First-principles data

With PET-OMat-S+D3(BJ) (machine-learned potential), we obtain for TaNb2VO10 (Pm) (remark: without LO-TO splitting) an ω_max(Γ) of 974 cm⁻¹.

Calculations on NiCoRuGe6 (Imm2) with DFT (r2SCAN) yield an atomic volume of 16 Å³ per atom.

With DFT (PBE), we obtain for Sc4AlN5 (C2/m) (+1.5% biaxial strain in the (010) plane) a calculated minimum direct band gap of 1.199 eV.

With SCAN, we obtain for cubic perovskite NbSrO3 (Pm-3m) (-1.2% isotropic strain within the (001) plane) (remark: doubtful: the k-mesh, or the interpolation on it, may be too coarse) a N(EF) of 0.247 states/eV per atom.

Calculations on Ni3Sn4 (C2/m) with DFT (PBEsol) yield a formation enthalpy of -0.3 eV/atom. Measurements on Ni3Sn4 (C2/m) find a formation enthalpy of -168 kJ/mol (solution calorimetry in liquid tin).

With DFT (LDA), we obtain for Ni4CdZnO8 (F-43m) an atomic volume of 10 Å³ per atom.

With CHGNet 0.3.0 (machine-learned potential), we obtain for ZrHfGe2O8 (C222) (remark: without LO-TO splitting) an ω_max(Γ) of 818 cm⁻¹.

With DFT (LDA), we obtain for AlGaNP (P3m1) ([11-20] axis strained by +2.4%, remaining dimensions unchanged) a strain energy Es of 4.572 meV/atom and a uniaxial stress (+ tensile, − compressive) of 3.894 GPa.